First-principles data

Hg2SnSe2Te [I4/mmm] by DFT (LDA) → density ρ 8.977 g/cc, average nearest-neighbor distance ⟨d_NN⟩ 2.806 Å, unit-cell parameter a 4.170 Å, lattice constant c 17.13 Å, mean distance between the mercury site and the 6 closest atoms 2.917 Å
ScInAl2O6 [R3, #146], +2% equibiaxial strain in (11-20) by DFT-PBEsol → unit-cell parameter a 5.165 Å, lattice constant c 13.53 Å, density ρ 5.025 g/cc, average nearest-neighbor distance ⟨d_NN⟩ 1.930 Å, minimum first-shell coordination distance d_min of Sc 2.055 Å, distance from scandium to the furthest atom in its first coordination sphere 2.205 Å
TaBi2SbO10 [P4mm, #99] by PET-OMat-S (machine-learned potential) → cell volume per atom 22 Å^3/atom
ZrReS2Te2 [P-6m2, #187] by PBE+D3(BJ) → ΔH_f -0.4 eV/atom
cubic barium zirconate, R3m before relaxation by HSE06@PBE → calculated band gap 5.0 eV; vs observed: band gap = 4.97 eV (powder, 295 K, diffuse reflectance)
HfC [P63/mmc] by DFT-PBEsol → D(E) averaged from about 0.2 eV below to about 0.2 eV above E_F 0.230 states/eV per atom
MgFe2F8 [I422, #97] by PBE+U → ΔH_f -2.8 eV/atom
TaWMoP3 [P-6m2], P-6m2 order with 14% unlike pairs by RPBE (remark: doubtful: it includes the strain energy of another functional's geometry) → energy difference ΔE with respect to the P3m1 ordered configuration -1.001 meV/atom
MgHg3Zn2S6 [P3m1, #156], -1.5% [0001] uniaxial strain by DFT-PBE → total energy per atom referenced to zero strain 1.430 meV/atom, applied uniaxial stress (σ > 0 for tension) -1.181 GPa
InGaN2 [P3m1, #156] by DFT-r2SCAN → cell volume per atom 14 Å^3/atom
TiGe3O8 [Immm, #71] by DFT-HSE06 → calculated band gap 3.4 eV
Pd5B [I4/mmm] by DFT-r2SCAN → D(E) averaged from about 0.2 eV below to about 0.2 eV above E_F 0.672 states/eV per atom